Within r2SCAN, ScTaC (No. 164) is found to have a largest atomic moment of 0.10 μB, a magnetisation of 0.00 T, a size of the spin polarisation at Fermi level of 0.00 % and a lead of parallel spins over the best other order of -24 meV per magnetic atom.
ScMnPt₆ (No. 123) was studied in r2SCAN (remark: the magnetic order is undecided), where its largest atomic moment equals 4.12 μB, its magnetisation equals 0.44 T, its size of the spin polarisation at Fermi level equals 15 % and its lead of parallel spins over the best other order equals 4 meV per magnetic atom.
Within r2SCAN, Ba₂Zr₃WF₂₀ (No. 1) (remark: the magnetic order is undecided) is found to have a largest atomic moment of 0.91 μB, a magnetisation of 0.06 T and a lead of parallel spins over the best other order of 0.0 meV per magnetic atom.
Within r2SCAN, Y₄TeS₂ (No. 166) (remark: the magnetic order is undecided) is found to have a largest atomic moment of 0.04 μB, a magnetisation of 0.02 T, a size of the spin polarisation at Fermi level of 49 % and a lead of parallel spins over the best other order of 3 meV per magnetic atom.
Within r2SCAN, LiCu₂O₂ (No. 62) is found to have a largest atomic moment of 0.61 μB, a magnetisation of 0.00 T and a lead of parallel spins over the best other order of -6 meV per magnetic atom. As measured, it has an ordered moment of 0.85 μB (orthorhombic, for Cu, NMR and neutron diffraction).
Ti₃Zn₂In₂ (No. 65) was studied in r2SCAN (remark: the magnetic order is undecided), where its largest atomic moment equals 0.72 μB, its magnetisation equals 0.00 T, its size of the spin polarisation at Fermi level equals 0.00 % and its lead of parallel spins over the best other order equals -3 meV per magnetic atom.
Within r2SCAN, Sc₂Mn₃RhSi₄ (No. 115) is found to have a largest atomic moment of 2.95 μB, a magnetisation of 0.11 T, a size of the spin polarisation at Fermi level of 22 % and a lead of parallel spins over the best other order of -4 meV per magnetic atom.
Cu16Zn7FeSn8Se24S8 (P1) was studied in r2SCAN (remark: the magnetic order is undecided), where its largest atomic moment equals 3.23 μB, its magnetisation equals 0.03 T and its lead of parallel spins over the best other order equals -1 meV per magnetic atom.
Y₄ScPd₂Cd (No. 140) was studied in r2SCAN, where its largest atomic moment equals 0.23 μB, its magnetisation equals 0.06 T and its size of the spin polarisation at Fermi level equals 3 %.
NaIr2O6 (P-31m) was studied in r2SCAN, where its largest atomic moment equals 0.19 μB, its magnetisation equals 0.00 T, its size of the spin polarisation at Fermi level equals 0.00 % and its lead of parallel spins over the best other order equals -6 meV per magnetic atom.
Yb₃Ga₅O₁₂ garnet was studied in HSE06+D3 (remark: the magnetic order is undecided), where its largest atomic moment equals 0.98 μB, its magnetisation equals 0.00 T and its lead of parallel spins over the best other order equals 0.0 meV per magnetic atom.
CrW₁₇Se₃₆ (No. 187) was studied in HSE06+D3 (remark: the magnetic order is undecided), where its largest atomic moment equals 2.16 μB and its magnetisation equals 0.00 T.
Cu₂CoO₃ (No. 59) was studied in r2SCAN, where its largest atomic moment equals 2.49 μB, its magnetisation equals 0.00 T and its lead of parallel spins over the best other order equals -80 meV per magnetic atom.
Ba₇La₁₆Cu₄Pt₄SnO₄₀ (No. 1) was studied in r2SCAN+U (remark: the magnetic order is undecided), where its largest atomic moment equals 0.63 μB, its magnetisation equals 0.04 T and its lead of parallel spins over the best other order equals 0.0 meV per magnetic atom.
Within r2SCAN+rVV10, CrSCl (No. 59) (remark: the magnetic order is undecided) is found to have a largest atomic moment of 2.76 μB, a magnetisation of 0.58 T and a lead of parallel spins over the best other order of 0.0 meV per magnetic atom.
Cr3Te4 (C2/m) was studied in r2SCAN, where its largest atomic moment equals 3.57 μB, its magnetisation equals 0.66 T, its size of the spin polarisation at Fermi level equals 99 % and its lead of parallel spins over the best other order equals 30 meV per magnetic atom. Measurements on it find an ordered moment of 2.68 μB (monoclinic, single crystal, for Cr, 3 K, field-dependent magnetization M(H)) and a saturation moment per atom of 0.857 μB (approximate, printed per Cr atom).
Within r2SCAN+rVV10, Hg₈Cd₃MoTe₁₂ (No. 1) is found to have a largest atomic moment of 2.48 μB, a magnetisation of 0.00 T, a size of the spin polarisation at Fermi level of 0.00 % and a lead of parallel spins over the best other order of -13 meV per magnetic atom.
Fe7Ni5 (Cmmm) was studied in r2SCAN, where its largest atomic moment equals 2.96 μB, its magnetisation equals 2.01 T, its size of the spin polarisation at Fermi level equals 59 % and its lead of parallel spins over the best other order equals 59 meV per magnetic atom.
Within r2SCAN, Mn₅Fe₂ (No. 15) is found to have a largest atomic moment of 3.58 μB, a magnetisation of 0.00 T and a size of the spin polarisation at Fermi level of 0.00 %.
Within r2SCAN, MnZr₃(P₂O₇)₄ (No. 1) (remark: the magnetic order is undecided) is found to have a largest atomic moment of 2.39 μB, a magnetisation of 0.06 T and a lead of parallel spins over the best other order of 0.0 meV per magnetic atom.
Mn₃Ni₇Ge₂ (No. 139) was studied in r2SCAN, where its largest atomic moment equals 3.73 μB, its magnetisation equals 1.27 T, its size of the spin polarisation at Fermi level equals 14 % and its lead of parallel spins over the best other order equals 30 meV per magnetic atom.
Within r2SCAN+U, Li₂Mn₃Si₃O₁₀ (No. 15) is found to have a largest atomic moment of 4.25 μB, a magnetisation of 0.00 T and a lead of parallel spins over the best other order of -16 meV per magnetic atom.
CuZn₈Al₁₅O₃₂ (No. 166) was studied in r2SCANh (remark: the magnetic order is undecided), where its largest atomic moment equals 1.08 μB and its magnetisation equals 0.04 T.
Within r2SCAN+rVV10, ScTaGe (No. 139) (remark: the magnetic order is undecided) is found to have a largest atomic moment of 0.18 μB, a magnetisation of 0.00 T, a size of the spin polarisation at Fermi level of 0.00 % and a lead of parallel spins over the best other order of -4 meV per magnetic atom.